Computed values

D022 NbAl3 [I4/mmm]
functional: HSE06
D(E) averaged from about 0.4 eV below to about 0.4 eV above E$_{F}$: 0.113 states/eV per atom

Fe2Co4ZnSi [P4/mmm], 1 + 1 superlattice
functional: PBEsol
volume: 11 Å³ per atom

Sr$_{3}$Ca$_{3}$Sn$_{2}$O [P$\bar{3}$m1], m/n superlattice, m = 2, n = 2
functional: PBEsol
bulk modulus B: 35 GPa

VWO$_{4}$ [Pmn2$_{1}$], m/n superlattice, m = 2, n = 2
functional: HISS
calculated E$_{g}$: 0.0 eV

ordered Zr$_{0.5}$Ti$_{0.5}$Te$_{2}$ [P2/m]
functional: r2SCAN-L
D(E) averaged from about 0.4 eV below to about 0.4 eV above E$_{F}$: 0.433 states/eV per atom

C49 HfGe$_{2}$
functional: PBEsol
D(E) averaged from about 0.4 eV below to about 0.4 eV above E$_{F}$: 0.292 states/eV per atom

MnSe [P6$_{3}$/mmc]
functional: PBEsol
remark: not the ground state
volume: 17 Å³ per atom
observed: MnSe (P63mc): volume = 24.70 Å³/atom (diffraction)

ordered CaSi$_{0.5}$Ge$_{0.5}$O$_{3}$ [Fm$\bar{3}$m], m/n superlattice, m = 1, n = 1
functional: PBEsol
bulk modulus B: 211 GPa

Co$_{5}$Cu [P$\bar{6}$m2]
functional: PBEsol+DMFT
largest screened d-shell local moment in the paramagnetic phase: 0.746 Bohr magnetons
maximum instantaneous local moment of a d shell: 1.597 Bohr magnetons
effective mass enhancement: 2.037

α-PtO2 [P-3m1]
functional: rVV10
calculated E$_{g}$: 1.2 eV
observed: PtO2 (P-3m1): band gap = 1.3 eV (film, optical)

TaTi [Pmma], m/n superlattice, m = 2, n = 2
functional: r2SCAN
volume: 18 Å³ per atom

K$_{4}$ZnCdPbSn [Cm]
functional: optB88-vdW
remark: doubtful: it includes the strain energy of another functional's geometry
ΔH$_{f}$: -0.3 eV/atom